We ran r²SCANh on GaAl6P4As3 [R3m] (-1% biaxial strain in the (11-20) plane) and found that its theoretical smallest direct gap is 2.528 eV.
When ordered Mg0.4Hg0.2Zn0.4O [R3m] (at 6 GPa) is calculated with HSEsol, the theoretical smallest direct gap is 1.134 eV.
We ran HSE06 on Li2CaThTe4 [P2/m] and found that its theoretical smallest direct gap is 1.563 eV, its shear modulus (Hill average) is 16.79 GPa, its Young's modulus (Hill average) is 42.66 GPa, its Poisson's ratio (Hill average) is 0.270, its longitudinal speed of sound in a polycrystal is 3.115 km/s and its transverse speed of sound in a polycrystal is 1.748 km/s.
When Ag2AlBS4 [I-4] (+0.75% biaxial strain in the (001) plane) is calculated with HSE06, the theoretical smallest direct gap is 3.399 eV.
When PbHg2ZnTe4 [P-4m2] is calculated with HSE06, the theoretical smallest direct gap is 1.163 eV.
We ran HSE06 on wurtzite aluminium antimonide and found that its theoretical smallest direct gap is 1.612 eV. As measured, AlSb (phase not stated) has a smallest direct gap of 2.3 eV (298 K, at zone centre).
We ran PBEsol on rubidium hexabromostannate(IV) [I4/m] and found that its theoretical smallest direct gap is 1.368 eV.
We ran PBE0 on SnHg2ZnTe4 [R3m] and found that its theoretical smallest direct gap is 1.567 eV.
When wurtzite CdSe [P63mc] (+1.5% uniaxial strain along [11-20]) is calculated with HSE06, the theoretical smallest direct gap is 1.533 eV. Experiment gives unstrained CdSe (wurtzite, P63mc) a band gap of 1.75 eV (298 K).
When RbCdClBr2 [P21/m] (-1.5% biaxial strain in the (001) plane) is calculated with PBEsol, the theoretical smallest direct gap is 3.097 eV.
When KBa2AgBr6 [R3] is calculated with DD-RSH-CAM, the theoretical smallest direct gap is 6.459 eV.
When BaAgP [P63/mmc] is calculated with PBE0, the theoretical smallest direct gap is 1.724 eV.
We ran HSE06 on LiCdAs [P63mc] and found that its theoretical smallest direct gap is 0.470 eV.
We ran PBEsol on ordered In0.25Ga0.25Al0.5P [Amm2] (-0.5% biaxial strain in the (001) plane) and found that its theoretical smallest direct gap is 1.292 eV.
When LiAgF2 [P63/mmc] is calculated with PBEsol, the theoretical smallest direct gap is 2.001 eV.
When La4N2S3 [C2/c] (+3% uniaxial strain along [010]) is calculated with HSE06, the theoretical smallest direct gap is 2.629 eV.
When ordered Cd0.25Zn0.75Se [Pm] (on the lattice of MgZn3Se4) is calculated with HSE06, the theoretical smallest direct gap is 2.169 eV. Measurements on Cd0.25Zn0.75Se (alloy, F-43m) find a band gap of 2.46 eV (film, 15 K, photoluminescence).
We ran HSE06 on LiTiRhGe [F-43m] and found that its theoretical smallest direct gap is 2.281 eV.
We ran r²SCAN0 on Al4NP3 [Amm2] and found that its theoretical smallest direct gap is 1.398 eV.
When ordered InAs0.25P0.25Sb0.5 [Cm] (+3.6% shear strain between [010] and [100]) is calculated with HSE06, the theoretical smallest direct gap is 0.278 eV, the energy relative to the unstrained cell is 2.783 meV/atom and the shear stress is 0.818 GPa.
We ran HSE06 on Pb6CdSe7 [I4/mmm] (-1% biaxial strain in the (110) plane) and found that its theoretical smallest direct gap is 0.870 eV, its energy relative to the unstrained cell is 2.372 meV/atom and its mean in-plane stress, positive in tension is -1.362 GPa.
When Sr3Al2As4 [C2/c] (at 1 GPa) is calculated with HSEsol, the theoretical smallest direct gap is 1.715 eV.
When MgGa4O7 [C2/c] (at 3 GPa) is calculated with DD-r²SCANH, the theoretical smallest direct gap is 6.322 eV.
When Hg3In3As2PSe3 [Cm] (+1.5% biaxial strain in the (010) plane) is calculated with HSE06, the theoretical smallest direct gap is 0.213 eV, the energy relative to the unstrained cell is 5.468 meV/atom and the mean in-plane stress, positive in tension is 1.942 GPa.
We ran DD-r²SCANH on Sr3Zn3BiAs2H3 [R3] (at 2.5 GPa) and found that its theoretical smallest direct gap is 2.039 eV.
We ran HSE06 on ordered Ga0.75Al0.25P0.25As0.75 [Pmm2] (+0.75% uniaxial strain along [010]) and found that its theoretical smallest direct gap is 1.831 eV.
We ran HSE06 on scandium dioxide [C2/m] (-1.5% uniaxial strain along [100]) and found that its theoretical smallest direct gap is 5.410 eV, its energy relative to the unstrained cell is 1.840 meV/atom and its uniaxial stress, positive in tension is -3.677 GPa.
We ran HSE06 on Ag2MgGeTe4 [I-42m] (on the lattice of K2MgGeTe4) and found that its theoretical smallest direct gap is 0.750 eV.
We ran BEEF-vdW on ordered In0.5Al0.5Cl3 [C2] (+0.5% biaxial strain in the (001) plane) and found that its theoretical smallest direct gap is 3.661 eV.
We ran HISS on RbAu2PSe4 [I222] (at 1.5 GPa) and found that its theoretical smallest direct gap is 2.079 eV.
We ran HSE06+D3(BJ) on BiSb3S4Te2 [Cm] (-1% uniaxial strain along [010]) and found that its theoretical smallest direct gap is 0.942 eV.
When Mg2In2S3Te2 [P-3m1] is calculated with HSE06+D3, the theoretical smallest direct gap is 2.374 eV.